Crystal  Space group  System  observed  Functional  Remark  Bulk modulus K [GPa]
Co5Fe8Ni3  P2/m, #10  -  -  EAM (force field)  doubtful: it relaxed to a cell whose proportions differ from the given one's by over 8%  165
LiOsPb2O6  Fm-3m  -  -  MACE-MPA-0 (machine-learned potential)  -  76
TlIn2P3  I-4m2  -  -  DFT-PBE  -  54
Si4C3Ge  P-4m2  -  -  DFT-PBEsol  -  167
In2BP2As  I-4m2  -  -  MACE-MPA-0 (machine-learned potential)  -  69
GdLuO3  P3m1, #156  -  -  MACE-MPA-0 (machine-learned potential)  -  152
hexagonal O3Y2  P-3m1, #164  -  O3Y2 (Ia-3): bulk modulus 145 GPa  PET-OMat-S+D3(BJ) (machine-learned potential)  -  146
CdHgTe2  P3m1, #156  -  -  PW91  -  39
Al4As3P  Amm2, #38  -  -  SevenNet-0 (machine-learned potential)  -  77
PdSi  Pm-3m, #221  -  -  DFT-PBEsol  -  178
AuCu3-type ScIn3  Pm-3m  -  -  DFT-PBEsol  -  65
S2W  P-3m1, #164  -  S2W (P63/mmc): bulk modulus 61 GPa  PBE+D3(BJ)  -  58
GePbSi4  Imm2, #44  -  -  PET-MAD-S 1.6 (machine-learned potential)  -  69
MnS  P6_3/mmc, #194  in the unit cell of MnSe  unstrained MnS (alabandite, Fm-3m): bulk modulus 72 GPa (powder, isothermal, static compression)  DFT-PBEsol  -  42
FeMnNi6  P4/mmm, #123  -  -  MEAM (force field)  -  181
Al2NiRu  P4/mmm, #123  -  -  DFT-PBE  -  177
BiLiO2  R-3m, #166  -  -  SevenNet-l3i5+D3(BJ) (machine-learned potential)  doubtful: the cell is unstable against strain in DFT  82
fcc Ag  -  -  bulk modulus 103.8 GPa (300 K, adiabatic)  SCC-DFTB (tight binding)  -  106
AsGaIn2Sb2  P3m1, #156  -  -  PET-OMat-S (machine-learned potential)  -  41
beta-Mg3As2  P-3m1  -  -  DFT-PBE  -  49
Al2In3N6Sc  Cm, #8  -  -  PET-OMAD-S (machine-learned potential)  -  150
Ga6Nb4Si3Zn3  Pmm2, #25  -  -  PET-OMat-S (machine-learned potential)  -  124
B2 IrY  -  -  -  DFT-PBEsol  -  144
Si-III  -  -  bulk modulus 117 GPa (Si-III (bc8), pressure derivative fixed at 5, compression)  DFT-PBE  -  84